Computed values

According to DFT-LDA, intermetallic Ni2Cu2Al (I4/mmm, No. 139) (+1% biaxial strain in the (001) plane) has a computed bandgap energy of 0.00 eV. At the HISS level, tungsten tantalum carbide (WTaC2) (Pmm2, No. 25) shows a computed bandgap energy of 0.00 eV. At the PBEsol+D3 level, Ca3Zn3BiAs2H3 (R3) shows a computed bandgap energy of 0.99 eV. According to DD-r²SCANH, aluminum arsenate (Cmcm, No. 63) has a computed bandgap energy of 6.98 eV. At the SOGGA level, lutetium platinum phosphide (LuPtP) (Amm2, No. 38) shows a computed bandgap energy of 0.00 eV. According to B1WC, magnesium arsenide (MgAs2) (I4122, No. 98) (on the lattice of CdAs2) has a computed bandgap energy of 1.45 eV. According to mBJ, cesium strontium zinc sulfide (Cs2SrZn2S4) (C2/m, No. 12) has a computed bandgap energy of 3.90 eV. According to DFT (PBEsol), copper (Fm-3m, No. 225) (-1% uniaxial strain along [001]) has a computed bandgap energy of 0.00 eV. Experiment gives unstrained Cu (Fm-3m) a band gap of 0 eV (a metal, no gap). According to HSE06 hybrid DFT, intermetallic MgZrIrAl (F-43m, No. 216) has a computed bandgap energy of 1.46 eV. According to HISS, As1 Ga1 In2 P1 Sb1 (Cm, No. 8) (+2.25% shear strain between [100] and [010]) has a computed bandgap energy of 0.88 eV. At the HSEsol level, intermetallic TiPdAu (I4mm, No. 107) (-1.5% biaxial strain in the (110) plane, other dimensions held) shows a computed bandgap energy of 0.00 eV. At the HSE03 level, ordered Ge0.25Si0.75 (P-4m2, No. 115) shows a computed bandgap energy of 0.79 eV. According to HSE06 hybrid DFT, Pb1 Se2 Te3 Zn4 (R3m, No. 160) (on the lattice of CdZn4Se2Te3) has a computed bandgap energy of 1.61 eV. At the HSE12s level, intermetallic FeCo4Al3 (P4/mmm, No. 123) (on the lattice of FeCo4Ga3) shows a computed bandgap energy of 0.00 eV. According to DFT-LDA, post-perovskite magnesium metagermanate (Cmcm, No. 63) has a computed bandgap energy of 2.84 eV. In experiments on MgGeO3 (Pbca), the optical gap is 5.68 eV (polycrystal, 295 K, diffuse reflectance). According to r2SCAN meta-GGA, Al4 N1 P3 (Amm2, No. 38) (remark: doubtful: the gap is so narrow that the bands may be crossed or inverted) has a computed bandgap energy of 0.11 eV. At the HSE06 hybrid DFT level, intermetallic TaAgPtZn (I-4m2, No. 119) (on the lattice of TaRhPtZn) shows a computed bandgap energy of 0.00 eV. At the RS-DDH level, barium tin fluoride (Ba2SnF8) (C2/m, No. 12) shows a computed bandgap energy of 9.51 eV. At the r2SCAN meta-GGA level, potassium sodium arsenide (KNa2As) (Pmmn, No. 59) shows a computed bandgap energy of 0.52 eV. At the HSE06 hybrid DFT level, aluminum lead phosphide (AlPbP) (R3m, No. 160) shows a computed bandgap energy of 0.00 eV. At the HSEsol level, ordered In0.2Al0.8P (R3m, No. 160) shows a computed bandgap energy of 1.66 eV. According to OFR2, molybdenum phosphide (Mo2P3) (P-6m2, No. 187) (+0.75% biaxial strain in the (0001) plane) has a computed bandgap energy of 0.00 eV. At the MS2 level, intermetallic LaAuSn (F-43m, No. 216) shows a computed bandgap energy of 0.23 eV. According to HSE06 hybrid DFT, nickel gallium sulfide (C2/m, No. 12) (-3% uniaxial strain along [010]) has a computed bandgap energy of 1.77 eV. Measurements on unstrained NiGa2S4 (trigonal layered, P-3m1) find an optical gap of 1.5 eV (single crystal, reflectance with Kramers-Kronig analysis). At the DD-r²SCANH level, magnesium zirconium oxide (MgZr2O5) (Cmcm, No. 63) shows a computed bandgap energy of 7.46 eV. At the HSE06 hybrid DFT level, Bi2 Sc1 Si2 Zr1 (P4mm, No. 99) shows a computed bandgap energy of 0.00 eV. At the Hartree-Fock level, Tl2SiSe3 (P-1) (-2.4% biaxial strain in the (001) plane, other dimensions held) shows a computed bandgap energy of 7.29 eV. Experiment gives unstrained Tl2SiSe3 (phase not stated) a band gap of 2.1 eV. According to LAK, Yb4Ag3PtSb4 (P-43m) (remark: 4f levels left out) has a computed bandgap energy of 0.00 eV. At the r²SCAN+rVV10 level, boron phosphide (P-6m2, No. 187) (-3% uniaxial strain along [1-100]) shows a computed bandgap energy of 0.76 eV. Measurements on unstrained BP (zinc blende, F-43m) find a band gap of 2.0 eV. According to PBEsol+D3(BJ), Br1 Cs1 I2 K2 (Immm, No. 71) has a computed bandgap energy of 3.51 eV. According to OFR2, intermetallic CrCu3 (Pm-3m, No. 221) has a computed bandgap energy of 0.00 eV. According to HSE06 hybrid DFT, silver indium gallium fluoride (Ag2InGaF6) (C2/m, No. 12) has a computed bandgap energy of 2.23 eV.